| crystal | space group | case | lab value | theory | remark | result |
|---|---|---|---|---|---|---|
| Ba2CoAgC | P4/mmm | - | - | HSE06 hybrid DFT | - | lowest optical-branch frequency at the BZ center (negative for an imaginary mode) 33.69 1/cm |
| Ba<sub>2</sub>GaNbO<sub>6</sub> | Fm-3m, cubic | - | - | r2SCAN+D3(BJ)-ATM | - | lowest optical-branch frequency at the BZ center (negative for an imaginary mode) 132.3 1/cm; average ε<sub>∞</sub> 4.709; zero-frequency electronic refractive index (directional average) 2.170; optical birefringence (extraordinary minus ordinary) 0.000 |
| HfZrNiS<sub>4</sub> | Cm, monoclinic | +2% isotropic strain within the (001) plane | - | PET-OMat-S+D3(BJ) (machine-learned potential) | - | lowest optical-branch frequency at the BZ center (negative for an imaginary mode) 95.18 1/cm |
| wurtzite ZnO | P63mc | +3% shear strain between [1-100] and [11-20] | - | Tersoff (force field) | - | lowest optical-branch frequency at the BZ center (negative for an imaginary mode) 118.0 1/cm |
| Hf<sub>2</sub>Ta<sub>3</sub>Pt | R-3m, rhombohedral | - | - | r2SCAN meta-GGA | - | lowest optical-branch frequency at the BZ center (negative for an imaginary mode) 82.89 1/cm |
| ordered TaW<sub>0.5</sub>Mo<sub>0.5</sub>P<sub>2</sub> | No. 25 | - | - | DFT (PBEsol) | - | lowest optical-branch frequency at the BZ center (negative for an imaginary mode) 73.89 1/cm; EPC constant λ 0.280; electron mean free path (EMFP) at 300 K 7.871 nm |
| ScAg<sub>3</sub>As<sub>2</sub>O<sub>8</sub> | C2/m, monoclinic | under an applied pressure of 8 GPa | - | SevenNet-0 (machine-learned potential) | - | lowest optical-branch frequency at the BZ center (negative for an imaginary mode) -55.89 1/cm |
| Pt<sub>3</sub>Al | Pm-3m, cubic | +1.6% isotropic strain within the (110) plane | - | optB86b-vdW | - | lowest optical-branch frequency at the BZ center (negative for an imaginary mode) 81.72 1/cm |
| Ca<sub>2</sub>InCuP<sub>2</sub> | P-6m2, hexagonal | with the lattice vectors of Ca<sub>2</sub>AuCuP<sub>2</sub> | - | PET-MAD-S 1.6 (machine-learned potential) | - | lowest optical-branch frequency at the BZ center (negative for an imaginary mode) -95.93 1/cm |
| LuScAu<sub>2</sub>O<sub>6</sub> | P2/m, monoclinic | +4.5% isotropic strain within the (100) plane | - | r2SCAN meta-GGA | - | lowest optical-branch frequency at the BZ center (negative for an imaginary mode) 37.12 1/cm |
| CdSiP<sub>2</sub> | I-42d, tetragonal | under an applied pressure of 2 GPa | CdSiP2 (I-42d) at ambient pressure: thermal conductivity = 13.6 W/(m K) (295 K); CdSiP2 (chalcopyrite, I-42d) at ambient pressure: thermal conductivity = 13.6 W/(m K) (single crystal) | DFT (PBEsol) | - | lowest optical-branch frequency at the BZ center (negative for an imaginary mode) 60.15 1/cm; Tr(κ<sub>L</sub>)/3 at 300 K 11.93 W/m-K; in-plane (⊥ c) lattice thermal conductivity at 300 K 12.48 W/m-K; c-axis phonon thermal conductivity κ<sub>ph</sub> at T = 300 K 10.82 W/m-K; mean phonon thermal conductivity κ<sub>ph</sub> at 300 K, excluding phonon-isotope scattering 12.28 W/m-K |
| TiPt<sub>2</sub>Cu | I4/mmm, tetragonal | - | - | DFT (PBEsol) | - | lowest optical-branch frequency at the BZ center (negative for an imaginary mode) 114.0 1/cm; ρ<sub>ab</sub> (phonon-limited, 300 K) 14.29 uOhm cm; c-axis electron-phonon resistivity at 300 K 5.381 uOhm cm; EPC constant λ 0.177; electron mean free path (EMFP) at 300 K 13.23 nm |
| Cs2PdH2 | I4/mmm | - | - | DFT-LDA | - | lowest optical-branch frequency at the BZ center (negative for an imaginary mode) 28.36 1/cm |
| MnPt<sub>2</sub>Ni<sub>2</sub> | C2/m, monoclinic | - | - | DFT (PBEsol) | not the ground state | lowest optical-branch frequency at the BZ center (negative for an imaginary mode) 116.4 1/cm |
| antimonselite (Sb<sub>2</sub>Se<sub>3</sub>) | - | -1% isotropic strain within the (010) plane | - | r2SCAN+D3(BJ) | - | lowest optical-branch frequency at the BZ center (negative for an imaginary mode) 18.43 1/cm |
| LiSrAs | P4/nmm | on the lattice of LiSrP | - | GAM | - | lowest optical-branch frequency at the BZ center (negative for an imaginary mode) 90.30 1/cm |